{"formula": "Cd2SSe", "sg": "P3m1", "xc": "DFT-LDA", "lowest zone-center optical phonon frequency (negative if imaginary) [cm^-1]": 38.93}
{"formula": "In2PAs", "sg": "F-43m", "case": "under biaxial strain of -0.8% in the (001) plane", "xc": "HSE06@PBE", "calculated smallest direct gap [eV]": 0.815}
{"formula": "Hf5NbCN5", "sg": "P3m1", "case": "at 16 GPa", "xc": "DFT (PBE)", "electronic DOS in a window of about ±0.4 eV centered on the Fermi energy [states/eV per atom]": 0.285}
{"formula": "Mn2FeNi", "sg": "P4/mmm", "case": "under biaxial strain of -0.75% in the (100) plane", "xc": "MEAM (force field)", "volume per atom [Å^3/atom]": 11.9}
{"formula": "Ta5Nb5Si6", "sg": "I-4", "case": "under biaxial strain of +2.4% in the (001) plane", "xc": "AM05", "electronic DOS in a window of about ±0.4 eV centered on the Fermi energy [states/eV per atom]": 0.420}
{"formula": "Ni3Au3Sn2", "sg": "R-3m", "case": "+3% biaxial strain in the (10-10) plane, other dimensions held", "xc": "r2SCAN meta-GGA", "electronic DOS in a window of about ±0.2 eV centered on the Fermi energy [states/eV per atom]": 0.476, "energy difference ΔE with respect to the unstrained lattice [meV per atom]": 20.98, "mean in-plane stress σ∥ (positive = tensile) [GPa]": 6.434}
{"formula": "Sr2ZrHfO6", "sg": "I4/m", "xc": "vdW-DF-C09", "remark": "doubtful: it includes the strain energy of another functional's geometry", "formation energy from the elements [eV atom⁻¹]": -3.70}
{"formula": "HfNiGeSi", "sg": "Pm", "case": "+2.4% biaxial strain in the (001) plane", "xc": "DFT (PBE)", "electronic DOS in a window of about ±0.2 eV centered on the Fermi energy [states/eV per atom]": 0.550, "mean in-plane stress σ∥ (positive = tensile) [GPa]": 3.143}
{"formula": "LiCoGa2", "sg": "Fm-3m", "xc": "r2SCAN meta-GGA", "volume per atom [Å^3/atom]": 12.3}
{"formula": "RbNa3O2", "sg": "P6/mmm", "xc": "DFT (PBE)", "remark": "without LO-TO splitting", "highest Γ-point phonon frequency [cm^-1]": 278}
{"formula": "MoB2 (molybdenum diboride)", "sg": "P6_3/mmc", "case": "P = 16 GPa", "xc": "DFT (PBEsol)", "volume per atom [Å^3/atom]": 8.6, "measured": "MoB2 (P6/mmm) at ambient pressure: volume = 8.27 Å³/atom (diffraction)"}
{"formula": "SrAl2HfO6", "sg": "P4/mmm", "xc": "DFT (PBEsol)", "volume per atom [Å^3/atom]": 9.9}
{"formula": "NaLiTa2O6", "sg": "R32", "xc": "r2SCAN meta-GGA", "hole effective mass (harmonic mean over directions) [m₀]": 2.416}
{"formula": "Cu4AlGa3O8", "sg": "P-3m1", "case": "under biaxial strain of +2.4% in the (0001) plane", "xc": "PET-OMAD-S (machine-learned potential)", "volume per atom [Å^3/atom]": 11.1}
{"formula": "rock-salt vanadium carbide", "sg": "Fm-3m", "case": "under biaxial strain of -1.6% in the (001) plane", "xc": "DFT (PBEsol)", "volumetric mass density [g/cm3]": 6.094, "mean nearest-neighbor separation [angstrom]": 2.031, "shortest C nearest-neighbour distance [angstrom]": 2.031, "distance from carbon to the furthest atom in its first coordination sphere [angstrom]": 2.078, "relative change in the (001) interplanar spacing [%]": 0.670, "measured": "unstrained VC (face-centred cubic, Fm-3m): density = 5.77 g/cm³"}
{"formula": "Sn2SSe", "case": "atomically thin sheet", "xc": "AM05", "electron affinity [eV]": 3.29}